Computed values

HSE run on Si₂O₃I₂ (P321) finished: computed band gap = 5.13 eV
r²SCAN run on Ta₅Ge (P2₁/m) finished: magnetic moment = 0.00 μB per atom
r²SCAN run on bixbyite V₂O₃ finished: volume = 10.2 Å³ per atom; vs expt.: V2O3 (R-3c): volume = 9.88 Å³/atom (diffraction)
r²SCAN run on Sc2Re (Pm) (remark: the magnetic order is undecided) finished: largest atomic moment = 0.48 μB, magnetisation = 0.16 T, size of the spin polarisation at Fermi level = 3 %, lead of parallel spins over the best other order = 0.0 meV per magnetic atom
r²SCAN+U run on ScCoCu₂O₅ (P2₁) finished: volume = 10.7 Å³ per atom
r²SCAN run on RuInSrO₅ (C2/c) finished: density = 5.42 g/cm³, energy above competing phases = 43 meV/atom, cohesive energy = 4.98 eV/atom
GGA-PBEsol run on Nb₂ZrN₂ (P6₃/mmc) finished: magnetic moment = 0.00 μB per atom
r²SCAN run on Mg2RhH5 (P4/nmm) finished: magnetic moment = 0.00 μB per atom
r²SCAN run on MoLaSr (I4/mmm) finished: density = 5.63 g/cm³, energy above competing phases = 346 meV/atom, cohesive energy = 3.44 eV/atom, states at Fermi level = 0.71 per eV per atom
r²SCAN run on WSr₃P₄ (P4̄2₁c) finished: formation energy = -0.93 eV per atom
r²SCAN+rVV10 run on Pd₂NbYSe₅ (Cm) finished: density = 6.57 g/cm³, energy above competing phases = 86 meV/atom, cohesive energy = 4.73 eV/atom, states at Fermi level = 0.18 per eV per atom
HSE run on Gd3Y13O24 (P1) finished: computed least direct gap = 5.54 eV, computed band gap with spin-orbit coupling = 5.50 eV